We ran r2SCAN meta-GGA on AlAs$_4$GaIn$_3$P in C2, no. 5 and found that its volume is 25.5 Å³ per atom.
We ran HSE06 hybrid DFT on Ba3ZnAs2O in P4/mmm (at 1 GPa) and found that its volume is 32.4 Å³ per atom.
We ran GGA-PBEsol on Ca$_2$S$_6$SnZr in P2$_1$/c, no. 14 ((001)-plane biaxial strain: +0.8%) and found that its volume is 21.9 Å³ per atom.
When As$_2$Cu$_3$O$_8$ in P$\bar{1}$, no. 2 is calculated with r2SCAN meta-GGA (remark: not the ground state), the volume is 11.8 Å³ per atom. As measured, As2Cu3O8 (P21/c) has a volume of 11.85 Å³/atom (diffraction).
We ran WC on Cd$_2$Mg$_3$O$_8$Zn$_3$ in Cm, no. 8 (P = 3 GPa) and found that its volume is 12.7 Å³ per atom.
We ran GGA-PBEsol on Co3NiGa2 in P-3m1 and found that its volume is 11.1 Å³ per atom.
When IrTa$_7$ in Im$\bar{3}$m, no. 229 is calculated with optB86b-vdW, the volume is 17.3 Å³ per atom.
When C$_3$La$_2$Mo$_2$ in C2/m, no. 12 is calculated with WC, the volume is 17.0 Å³ per atom.
We ran GGA-PBEsol on AgAl$_6$CuPt$_2$ in P3m1, no. 156 and found that its volume is 16.0 Å³ per atom.
We ran r2SCAN meta-GGA on rutile O$_2$V and found that its volume is 9.8 Å³ per atom. In experiments on O2V (P42/mnm), the volume is 9.77 Å³/atom (diffraction).
We ran DFT-LDA on TaNb3C4 in Pm-3m and found that its volume is 10.9 Å³ per atom.
When B$_2$InN$_3$ in P6$_3$/m, no. 176 (P = 2 GPa) is calculated with vdW-DF2, the volume is 11.7 Å³ per atom.
We ran GGA-PBEsol on Ga$_5$Ni$_2$Pt$_2$Ru in P4mm, no. 99 (P = 2 GPa) and found that its volume is 13.2 Å³ per atom.
When I$_2$Sr in R$\bar{3}$m, no. 166 is calculated with PET-OMat-S+D3(BJ) (machine-learned potential), the volume is 44.6 Å³ per atom. Measurements on I2Sr (Pbca) find a volume of 41.45 Å³/atom (diffraction).
When moganite (O$_2$Si) is calculated with MACE-MPA-0 (machine-learned potential), the volume is 13.8 Å³ per atom. In experiments on O2Si (C2/c), the volume is 12.67 Å³/atom (298 K, diffraction).
We ran HSE06 hybrid DFT on AuGa in Pnma, no. 62 (remark: doubtful: it relaxed to a cell whose proportions differ from the given one's by over 8%) and found that its volume is 17.8 Å³ per atom. As measured, AuGa (Pnma) has a volume of 17.14 Å³/atom (diffraction).